First-principles data

[LDA] RaPdO2 (Cmcm), neutral Pd vacancy, 32-atom cell (remark: doubtful: the moment doesn't fit the electron count, so bands are partly filled on this k-mesh): net spin moment of the cell = 1.24 μB, largest spin moment on one atom = 0.243 μB
[BEEF-vdW] 4Hb-TaS2 (P6_3/mmc), Sn-for-Ta substitution (site 2 of 2), 1 in 12: density of states within about 0.4 eV of the Fermi level = 0.526 states/eV per atom
[HSE] ZrS2Br2, neutral missing Zr atom in a sheet, 30-atom cell: electron affinity = 6.3 eV
[r²SCAN] CsRbAuP (Ama2), neutral He interstitial, 32-atom cell: largest shift of a host atom = 0.235 Å
[r²SCAN] TiIr2 (Cmmm), (100) surface, 7.7 Å film: work function = 4.8 eV
[GGA-PBEsol] AgTi2Zr3 (P4/mmm): density of states within about 0.4 eV of the Fermi level = 1.116 states/eV per atom
[GGA-PBEsol] SnCuSb (F-43m), Zn-for-Cu substitution, 1 in 8 (remark: doubtful): substitution energy = 0.4 eV
[GGA-PBEsol] CuCoRu (P-3m1): lattice constant a = 2.575 Å, lattice constant c = 12.42 Å, density = 10.41 g/cm³, mean distance to the nearest neighbour = 2.497 Å, shortest distance between two atoms = 2.458 Å
[PET-OMat-S (machine-learned potential)] Co7PdSi2Ge2 (Pm), neutral missing Ge atom (site 2 of 2), 24-atom cell, from the pure elements: defect formation energy = 2.4 eV
[r2SCAN+SOC] La3PSe2(010) (C2/m), 6.4 Å film: density of states within about 0.2 eV of the Fermi level = 0.387 states/eV per atom
[LDA] B2 FeSi, Os-for-Fe substitution, 12.5% Os: density of states within about 0.4 eV of the Fermi level = 0.444 states/eV per atom
[r²SCAN] BiSn3Pd4Ba2 (C222), Pb-for-Sn substitution (5-fold site), 1 in 9: substitution energy = 0.4 eV
[HSEsol] TiO2(001) (Pnma), 4.5 Å film: ionization energy = 7.4 eV; vs measured: TiO2 (P42/mnm): ionisation energy 7.57 eV (single crystal, (001) face, UPS work function plus XPS valence-band edge)
[LDA] BiSe2 (C2/m), sheet, 1 layer: ionization energy = 5.6 eV
[GGA-PBEsol] double perovskite PtNiLa2O6, neutral missing La atom, 40-atom cell: theoretical gap between filled and empty levels = 0.000 eV
[GGA-PBEsol] Si4CSn2Ge (Cm): volume = 20 Å³/atom
[r2SCAN+D3(BJ)] VHgO3 (P-1), two-dimensional (2D) nanosheet, 1 layer: mean electron mass = 1.61 m_e
[HSE] Ga2In2P3As (Pm), Pb-for-In substitution (site 1 of 4), 1 in 8 (remark: doubtful): net spin moment of the cell = 0.000 μB, largest spin moment on one atom = 0.000 μB
[r2SCAN+SOC] Mo3Nb2Ta(100) (Cmm2), 9.6 Å film (remark: doubtful: it includes the strain energy of another functional's geometry): surface energy = 3.2 J/m2
[r²SCAN] VCa2O4, (010)-oriented slab, about 14 Å thick (on the ordered crystal's own axes), with Sr for the outermost Ca: net moment = 0.1 μB/atom
[GGA-PBEsol] Bi2Ag2Sr(100) (P4/nmm), 9.5 Å film: surface energy = 0.6 J/m2
[SG4] SnPb3S3Se(11-20) (R3m), 10.4 Å film (remark: doubtful: the cell's symmetry or starting geometry may have kept it from a lower structure): ionization energy = 4.3 eV
[GGA-PBEsol] Pd2CoFeP2 (P-4m2), Ag-for-Pd substitution, 1 in 8: density of states within about 0.4 eV of the Fermi level = 0.558 states/eV per atom
[BEEF-vdW] Pt5Co3(110) (P4/mmm), 7.6 Å film: work function = 5.4 eV
[r²SCAN] Ga2AuMgBa(010) (Imm2), 11.4 Å film: density of states within about 0.2 eV of the Fermi level = 0.574 states/eV per atom
[MVS] Ni3Ti2Si4(11-20) (P-3m1), 7.6 Å film: density of states within about 0.2 eV of the Fermi level = 0.486 states/eV per atom
[WC] MnHf4 (I4/m), neutral Hf-on-Mn antisite defect, 25-atom cell: density of states within about 0.4 eV of the Fermi level = 1.065 states/eV per atom
[HSE12] Fr2Na3Br5 (C2/m), (010) surface, 9.3 Å film: theoretical band gap = 5.1 eV
[MACE-MPA-0 (machine-learned potential)] LuY3S3O4 (Amm2): energy of formation = -3.0 eV/atom
[r²SCAN] RbTlIn2I4 (P2/m), neutral In-on-Tl antisite, 32-atom cell, from the pure elements: defect formation energy = 0.5 eV
[GGA-PBEsol] Au3Cr (I4/mmm), neutral Cr interstitial, 32-atom cell: density of states within about 0.4 eV of the Fermi level = 0.397 states/eV per atom, spin polarisation near the Fermi level = 3.00 %, net spin moment of the cell = 3.841 μB, largest spin moment on one atom = 3.733 μB
[r²SCAN] Sc6Al2CO (Fm-3m), Si substituting for Al, 1 in 8: substitution energy = -0.2 eV